WC predicts that tetragonal TaAgAl (space group I4mm, No. 107) has a D(E) averaged from about 0.2 eV below to about 0.2 eV above EF of 0.499 states/eV per atom and a mean Fermi velocity ⟨vF⟩ of 3.977 10⁵ m/s.

MACE-MPA-0 (machine-learned potential) gives hexagonal AgCuGa2O4 (space group P-6m2, No. 187) a ΔHf of -1.4 eV atom⁻¹.

PET-OMat-S (machine-learned potential) gives tetragonal TaNbCr4 (space group I-4m2, No. 119) an average volume per atom of 14 Å^3/atom.

r²SCAN gives cubic Rb2PbZnF6 (space group Fm-3m, No. 225) (under 2.5 GPa pressure) a lowest ω_opt(Γ) (< 0 if imaginary) of -62.82 cm⁻¹, an average ε∞ of 2.567, a long-wavelength refractive index n∞ averaged over polarisation directions of 1.602 and an optical anisotropy Δn (ne − no) of 0.000.

N12 predicts that tetragonal Hf2Sn2SeS (space group P4mm, No. 99) has a lowest ω_opt(Γ) (< 0 if imaginary) of 61.21 cm⁻¹.

r2SCAN+D3(BJ)-ATM gives rhombohedral Rb3ScAl2Sb3H3 (space group R3, No. 146) an average ε∞ of 6.108 and a long-wavelength refractive index n∞ averaged over polarisation directions of 2.471.

HSE12s gives tetragonal MgAg2Cu (space group I4/mmm, No. 139) a bulk modulus B0 of 77 GPa.

HSE06 gives chalcostibite CuSbS2 (space group Pnma) (-1.6% uniaxial strain along [010]) a calculated minimum direct band gap of 1.844 eV, a strain energy Es of 1.446 meV per atom and a uniaxial stress σ (positive in tension) of -1.386 GPa. As measured, unstrained CuSbS2 (orthorhombic chalcostibite, Pnma) has a smallest direct gap of 1.41 eV (powder, UV-VIS-NIR diffuse reflectance).